DFT results

According to DFT (PBE), Al1 Fe2 V1 (space group No. 71) (ε_biaxial = +2%, strain plane (110)) has a lattice constant a of 3.972 angstrom, a b-axis length of 4.125 angstrom and a c-axis length of 5.833 angstrom. According to PBEsol+D3, the (010) surface of As1 La1 Te1 (space group No. 62) (thickness t = 4.1 Å) has a VBM depth below vacuum of 4.98 eV. At the DFT (PBEsol) level, L12 MgAg3 (space group Pm-3m) shows an electronic density of states near the Fermi level (within about 0.2 eV) of 0.285 states/eV per atom and a Fermi velocity averaged over the Fermi surface of 12.03 10⁵ m/s. According to PET-OMat-S (machine-learned potential), B4 Co1 Ir10 Mg4 Ni1 (space group No. 83) has a G_VRH of 92.69 GPa, an isotropic Young's modulus in the Voigt–Reuss–Hill (VRH) scheme of 243.9 GPa, a highest zone-center phonon frequency of the computed cell of 585.1 cm^-1, a mixing energy relative to Mg2Ir5NiB2 and Mg2Ir5CoB2 in the P4/mbm structure of -0.231 meV atom⁻¹, a ν (Hill average) of 0.316 and a speed of sound (longitudinal, polycrystalline) of 4.955 km/s. According to SevenNet-l3i5 (machine-learned potential), the (110) surface of InSb-I (thickness t = 18.4 Å) has a surface energy γ of 0.28 J/m2. According to PBE+D3(BJ), Sn substituting for Al in InAlP2 (space group P-4m2) (1 in 8) (remark: doubtful: it includes the strain energy of another functional's geometry) has an energy of substitution of 1.99 eV. According to DFT (PBEsol), a neutral Te vacancy (V(Te)) (site 1 of 4) in Mg1 Te3 Zn2 (space group No. 115) (simulation box of 24 atoms) has an average displacement of first-nearest-neighbor atoms away from the defect site of -0.279 angstrom and a displacement d_max of the most displaced host atom of 1.034 angstrom. At the DFT (PBEsol) level, N1 Nb1 (space group No. 109) shows a mean atomic volume of 10.7 Å^3/atom. In experiments on N1 Nb1 (Fm-3m), the volume is 10.50 Å³/atom (diffraction). At the DFT (r2SCAN) level, a neutral Nb-on-Ti antisite (Nb(Ti)) in C2 Nb1 Ti1 (space group No. 166) (simulation box of 28 atoms) shows an electronic density of states near the Fermi level (within about 0.4 eV) of 0.310 states/eV per atom. According to DFT (PBE), Ge3 Hf1 O16 Si4 (space group No. 1) has a CBM effective mass of 0.67 m_e. At the PET-OMat-S+D3(BJ) (machine-learned potential) level, a neutral As vacancy in Ga3AlP3As (space group R3m) (32-atom cell, from the pure elements) shows an E_f of 3.35 eV. According to hybrid DFT (HSE06), N2 Sc1 Y1 (space group No. 123) has a calculated bandgap energy of 0.96 eV. At the MACE-MPA-0+D3(BJ) (machine-learned potential) level, the (111) surface of diamond (C) (H-capped slab of thickness 12.3 Å) shows an excess energy per unit surface area vs. the bulk and free H2 molecules of -1.598 J/m2. At the HSE06@PBE level, alpha-SnSe shows a calculated E_g^dir of 1.085 eV. Measurements on it find a smallest direct gap of 1.05 eV (orthorhombic layered Pmcn, 300 K, polarised white-light reflection/transmission). At the HSEsol level, the (001) surface of Ba1 H2 (space group No. 62) (thickness t = 11.6 Å) shows a VBM depth below vacuum of 4.31 eV. According to SevenNet-l3i5+D3(BJ) (machine-learned potential), an atomically thin sheet of β-MgCl2 (space group No. 164) (1 layer thick) has a ΔH_f of -1.95 eV/atom.